r2SCAN gives GdPt (space group Pnma, orthorhombic) a formation enthalpy of -1.3 eV/atom. Measurements on it find a formation enthalpy of -218.6 kJ/mol (powder, direct synthesis calorimetry). r2SCAN+rVV10 predicts that Ba3Ir4Sb4 (space group I-43m) has a formation enthalpy of -0.6 eV/atom. PBEsol predicts that SmCdSn (space group Pnma, orthorhombic) has a formation enthalpy of -0.6 eV/atom. r2SCAN predicts that triuranium disilicide (space group P4/mbm, tetragonal) has a formation enthalpy of -0.3 eV/atom. When it is measured, the formation enthalpy is -40.8 kcal/mol (298 K). rev-vdW-DF2 gives Te3I (space group C2/m, monoclinic) a formation enthalpy of 0.0 eV/atom. r2SCAN predicts that zinc germanate (space group Imma, orthorhombic) has a formation enthalpy of -1.7 eV/atom. r2SCAN gives Rb2ScInO4 (space group Pm, monoclinic) a formation enthalpy of -2.3 eV/atom. r2SCAN gives Sm2YbCF4 (space group R-3m, rhombohedral) a formation enthalpy of -3.2 eV/atom. r2SCAN predicts that CaYPtGe (space group Amm2, orthorhombic) has a formation enthalpy of -1.0 eV/atom. r2SCAN predicts that molybdenum diphosphide (space group C2/m, monoclinic) has a formation enthalpy of -0.5 eV/atom. r2SCAN+rVV10 predicts that RhPb2 (space group I4/mcm, tetragonal) has a formation enthalpy of -0.1 eV/atom. PBE predicts that NbNi2Pt6 (space group P-31m, trigonal) has a formation enthalpy of -0.3 eV/atom.